DFT results

PBEsol run on Cd2ZnS3 (I-4m2) finished: GH = 21.25 GPa, isotropic Young's modulus in the Voigt–Reuss–Hill (VRH) scheme = 57.61 GPa, second-order elastic constant C11 = 100.6 GPa, second-order elastic constant C12 = 38.36 GPa, second-order elastic constant C13 = 58.74 GPa
PBE run on face-centered cubic lithium metal finished: atomic volume = 20.3 Å³ per atom [experimental value: volume 21.35 Å³/atom (diffraction)]
PW91 run on zinc-blende InP (F-43m) finished: mh* (harmonic average over directions) = 0.091 m_e [experimental value: hole mass 0.64 m_e]
PBEsol run on zinc-blende GaP (F-43m) finished: atomic volume = 20.1 Å³ per atom [experimental value: volume 20.24 Å³/atom (diffraction)]
PBEsol run on antiperovskite CdCNi3 finished: bulk modulus = 211 GPa
r2SCAN+SOC run on AgAuSn (No. 160) finished: DOS within ~0.2 eV of EF = 0.311 states/eV per atom, mean Fermi velocity ⟨vF⟩ = 9.181 10⁵ m/s
SCAN run on ordered Zr0.5Hf0.5O2 (No. 88), with the lattice vectors of ZrGeO4 finished: electron band mass = 1.06 m_e
PBE+D3 run on GaAlBP3 (No. 156) finished: mh* (harmonic average over directions) = 0.269 m_e